First-principles data

r²SCAN+rVV10 predicts that a Mn-on-Hf substitution in orthorhombic-II HfO2 (1/8 substitution) has a substitution energy of 6.36 eV. r2SCAN predicts that a neutral Cu vacancy in KMgCuS2 (P2/c) (40-atom cell) has a net spin moment of the cell of 1 μB and a largest spin moment on one atom of 0.352 μB. r2SCAN gives a Ga-on-Si substitution (4-fold site) in PuIr2Si2 (No. 129) (25% Ga substitution) (remark: not the ground state) a density of states within about 0.4 eV of the Fermi level of 0.905 states/eV per atom, a spin polarisation near the Fermi level of 46.69 %, a net spin moment of the cell of 9.934 μB and a largest spin moment on one atom of 4.889 μB. PET-OMat-S (machine-learned potential) predicts that MoRh4 (No. 139) has an elastic constant C44 of 159.1 GPa, a Poisson's ratio (Hill average) of 0.269, a longitudinal speed of sound in a polycrystal of 5.944 km/s, a transverse speed of sound in a polycrystal of 3.341 km/s and an elastic Debye temperature of 455.4 K. r2SCAN gives the (10-10) surface of NbMnAs (P-62m) (11.1 Å film) (remark: not the ground state) a net moment of 1.10 μB/atom. HSE06 predicts that a (110) slab of Ti3IrRh2 (No. 123) (8.2 Å slab) has a work function of 4.38 eV. PET-OMat-S (machine-learned potential) predicts that a (010) slab of TiSi (No. 65) (8.3 Å slab) has a surface energy of 1.03 J/m2. PBEsol predicts that a (010) slab of CoCu5Al4 (No. 12) (7.9 Å slab) (remark: doubtful) has a spin polarisation near the Fermi level of -17.01 %. r2SCAN gives Sr3AlO (No. 221) a density of states within about 0.4 eV of the Fermi level of 0.658 states/eV per atom, a shear modulus (Hill average) of 22.07 GPa, a Young's modulus (Hill average) of 56.59 GPa, an elastic constant C11 of 57.66 GPa, an elastic constant C12 of 35.96 GPa and an elastic constant C44 of 35.39 GPa. r²SCAN-L predicts that LaNiO3 (R-3c) (remark: doubtful) has a density of states within about 0.4 eV of the Fermi level of 0.206 states/eV per atom and a largest spin moment on one atom of 0.749 μB. MS-B86bl predicts that a (11-20) slab of Sr2PtAl (No. 160) (8.7 Å slab) has a work function of 2.81 eV. HSE06 gives a (010) slab of BiTaO4 (No. 8) (7.9 Å slab) a calculated band gap of 4.34 eV. In experiments on bulk BiTaO4 (P-1), the band gap is 2.77 eV (powder, UV-visible diffuse reflectance). PBEsol predicts that a (110) slab of Ti5MoRu4 (No. 123) (8.6 Å slab) has a surface energy of 2.80 J/m2. HSE06 gives a film, in (100) orientation, of CsRbCaCl4 (~8 Å thick, outermost Ca replaced by Ba) an electron affinity of 1.38 eV. PBEsol gives a (110) slab of IrCo4Al5 (No. 123) (6.1 Å slab) a surface energy of 2.40 J/m2. r2SCAN predicts that the (11-20) surface of Nb2CuC (P63/mmc) (7.8 Å film) has a density of states within about 0.2 eV of the Fermi level of 0.673 states/eV per atom. HSE06 predicts that Ba2SrMg3O6 (No. 5) has a volume of 16.3 Å³/atom. HSE06 gives Ga2BAs2Sb (No. 44) a calculated band gap of 1.29 eV. r2SCAN gives L12 Fe3Al (Pm-3m) a bulk modulus of 170 GPa. Experiment gives Fe3Al (Fm-3m) a bulk modulus of 147 GPa (sound velocities). r2SCAN gives Ni2Si (No. 189) an energy of formation of -0.53 eV/atom. When Ni2Si (anti-PbCl2 type, low-temperature form, Pnma) is measured, the formation enthalpy is -132 kJ/mol (298 K). r2SCAN predicts that the (110) surface of CoNi2B (Cmcm) (12.9 Å film) has a calculated band gap of 0.00 eV. r2SCAN predicts that a F-on-O substitution (next to 3 Hf) in PbHfO3 (No. 2) (1/18 substitution) has a lattice constant a of 4.009 Å, a lattice constant b of 5.876 Å, a lattice constant c of 7.039 Å, a mean distance from the doped site to its 3 nearest neighbours of 2.254 Å and a change in volume per atom of 2.136 %. PBEsol0 predicts that CaCrF5 (No. 15) has a calculated widest gap near the Fermi level of 5.311 eV, a calculated gap between filled and empty levels of 5.311 eV and a largest spin moment on one atom of 2.547 μB. DD-RSH-CAM gives a neutral Sr vacancy defect in Sr2HfPtO6 (No. 12) (30 atoms per supercell) (remark: doubtful: the run may have ended in a false, metastable or unconverged electronic or spin state) a calculated widest gap near the Fermi level of 3.331 eV and a calculated gap between filled and empty levels of 0.000 eV. r2SCAN predicts that Au substituting for Pd in La2Pd2O5 (P42/m) (1 in 8) has a net spin moment of the cell of 1 μB and a largest spin moment on one atom of 0.412 μB. LDA predicts that CdIn15P8As6Sb2 (No. 1) has a calculated gap between filled and empty levels of 0.000 eV. PET-OMAD-S (machine-learned potential) gives an As-on-Sn substitution in Ti2NbSn (No. 225) (1/8 substitution) a substitution energy of -0.22 eV. PBEsol predicts that ordered Mo0.5W1.5Sb3 (No. 8) has a volume of 20.8 Å³/atom. HSE06 gives ordered KSbS0.5Te1.5 (No. 1) a density of 3.927 g/cm³, a mean distance to the nearest neighbour of 2.814 Å, a lattice constant a of 6.672 Å, a lattice constant b of 7.055 Å, a lattice constant c of 7.599 Å and a mean distance from Te to its 2 nearest neighbours of 2.929 Å. BLYP gives a (110) film of TaOsSb (about 13 Å thick (on the ordered crystal's own axes)) a work function of 3.75 eV. r2SCAN gives LaIrO4 (P21/c) a lattice constant a of 7.625 Å, a lattice constant b of 5.578 Å, a lattice constant c of 7.589 Å, a density of 8.296 g/cm³, a mean distance to the nearest neighbour of 2.014 Å and a β of the conventional cell of 101.5 °. MS0 predicts that a neutral O interstitial in YCu3O4 (Pm-3n) (32-atom cell, from the pure elements) (remark: doubtful: it includes the strain energy of another functional's geometry) has a defect formation energy of 1.13 eV.